When CdZnSi2O6 (space group R3) is calculated with RPBE+D3, the volume is 10.4 Å3/atom.
When wurtzite cadmium selenide ((11-20) in-plane biaxial strain of +0.8%) is calculated with DFT (PBE), the volume is 30.0 Å3/atom. In experiments on unstrained CdSe (P63mc), the volume is 28.05 Å³/atom (diffraction).
When ScBi2FeO6 (space group R3) (+1.5% biaxial strain in the (0001) plane) is calculated with PET-OMat-S (machine-learned potential) (remark: not the ground state), the volume is 13.7 Å3/atom.
We ran SevenNet-l3i5 (machine-learned potential) on LaIn2 (space group No. 74) and found that its volume is 28.5 Å3/atom.